Simulation summary

At the PBE level, a (11-20) slab of Sn₅SSe₄ (R-3m, No. 166) (6.3 Å film) shows a work function of 4.1 eV.

At the PBEsol level, KAg₂AsO₄ (I-42m, No. 121) shows an energy of formation of -1.0 eV per atom.

According to PBEsol, a (001) slab of RuPt₄ (Immm, No. 71) (6.9 Å film) has a work function of 4.8 eV.

According to PBEsol, a (11-20) slab of CdMnTe₂ (P-3m1, No. 164) (8.3 Å film) has a surface energy of 0.2 J/m².

According to PBEsol, Sb substituting for Si in zinc-blende SiGe (F-43m) (1 in 27) has a substitution energy of 0.9 eV.

According to PBE, Pb₂TeS (P4/mmm, No. 123) has a volume of 32 Å³ per atom.

According to PBEsol, HfZrAu4 (C2/m) has a lattice constant a of 9.418 Å, a lattice constant b of 3.523 Å, a lattice constant c of 7.115 Å, a density of 16.07 g/cm³, a mean distance to the nearest neighbour of 2.879 Å and a β of the conventional cell of 112.2 °.

At the PBEsol level, MgPb₄SnSe₆ (P2/m, No. 10) (remark: doubtful: it includes the strain energy of another functional's geometry) shows an energy of formation of -0.6 eV per atom.

According to PET-MAD-S 1.6 (machine-learned potential), Hg₅SSe₄ (R3m, No. 160) has a bulk modulus of 47 GPa.

At the AM05 level, a (010) slab of nickel monosilicide (NiSi) (Pmmn, No. 59) (4.9 Å film) shows a density of states at the Fermi level of 0.503 states/eV per atom.

According to PBEsol, B₅P₃As₂ (Imm2, No. 44) has a shear modulus (Hill average) of 147.8 GPa, a Young's modulus (Hill average) of 338.3 GPa, a Poisson's ratio (Hill average) of 0.144 and a Vickers hardness (empirical estimate) of 22.32 GPa.

According to r²SCAN, Te_As in Ba₃NAs (Pm-3m, No. 221) (25% Te) has a lattice constant a of 5.426 Å, a mean distance from the doped site to its 12 nearest neighbours of 3.920 Å and a change in volume per atom of 0.736 %.

According to r²SCAN, In substituting for Si (site 1 of 4) in GeSi4C4Sn (Cm) (1 in 12) has a lattice constant a of 11.24 Å, a lattice constant b of 3.278 Å, a lattice constant c of 8.362 Å, a mean distance from the doped site to its 3 nearest neighbours of 2.195 Å and a change in volume per atom of 3.112 %.

According to r²SCAN, CdHg5S6 (P31m) has an energy of mixing from CdS and HgS in the P63mc structure of 1.996 meV/atom.

At the HSE06@PBE level, La₂B₄O₈BrCl (P1, No. 1) shows a calculated band gap of 6.6 eV.

According to PBEsol, TiMo3Al2C2 (P3m1) has a density of states within about 0.4 eV of the Fermi level of 0.448 states/eV per atom.

According to r²SCANh, geikielite (MgTiO3) (R-3) has a calculated band gap of 4.9 eV. Measurements on it find a band gap of 3.7 eV (geikielite).

According to PBEsol, Ca substituting for Sc (site 2 of 3) in Sc5GaN6 (P4/mmm) (1 in 20) has a lattice constant a of 3.158 Å, a lattice constant c of 13.33 Å, a mean distance from the doped site to its 6 nearest neighbours of 2.333 Å and a change in volume per atom of 1.112 %.

At the PBE+D3(BJ) level, a 2D form of TaNbS₄ (Cm, No. 8) (2 layers) shows a mean distance to the nearest neighbour of 2.462 Å, a height between the outermost atoms of 9.124 Å and a mean spacing of the layers of 5.956 Å.

At the LDA level, the (11-20) surface of InGaNAs (R3m) (3.8 Å film) shows an ionization potential of 5.6 eV.

At the PBE level, InGaN₂ (P3m1, No. 156) shows a lattice constant a of 3.398 Å and a lattice constant c of 16.68 Å.

At the SevenNet-l3i5 (machine-learned potential) level, strontium sulphite (SrSO₃) (P2₁/m, No. 11) shows a volume of 15 Å³ per atom.

At the LDA level, a sheet of alpha-GeSe (Pnma) (4 layers) shows an electron affinity of 4.0 eV. As measured, GeSe (Pnma) has an electron affinity of 4.27 eV (ionisation energy less the band gap).

At the PBE+D3(BJ) level, BiSb₅Te₉ (Cm, No. 8) (remark: doubtful: the gap is so narrow that the bands may be inverted) shows a mean electron mass of 0.09 electron masses.

At the PBEsol level, Na₄CrSO₈ (Amm2, No. 38) shows a mean electronic relative permittivity of 2.611 and a long-wavelength refractive index (mean over directions) of 1.616.

At the r²SCAN level, CaMgSnPBr₃ (Pmmm, No. 47) shows a mean distance from Ca to its 6 nearest neighbours of 2.896 Å.

At the PET-MAD-S 1.6+D3(BJ) (machine-learned potential) level, a 2D form of Bi₂Sb₂Se₃Te₃ (Pm, No. 6) (2 layers) shows a cleavage energy of 0.3 J/m².

According to PBEsol, barium zirconium oxide (BaZrO₃) (I4/mcm, No. 140) has a bulk modulus of 157 GPa.

At the PW91 level, a sheet of V2SnPtS4Se4 shows a work function of 5.7 eV.

According to PET-MAD-S 1.6 (machine-learned potential), Pb₃S₂Se (Immm, No. 71) has a volume of 28 Å³ per atom.

At the PET-OMAD-S (machine-learned potential) level, neutral v_Nb in NbWMoSi₆ (I4mm, No. 107) (36-atom cell, from the pure elements) shows a defect formation energy of 4.5 eV.

At the rev-vdW-DF2 level, WMoSTe₃ (Imm2, No. 44) shows a lattice constant a of 3.442 Å, a lattice constant b of 27.66 Å, a lattice constant c of 5.955 Å, a density of 8.138 g/cm³, a mean distance to the nearest neighbour of 2.625 Å and a mean distance from S to its 3 nearest neighbours of 2.444 Å.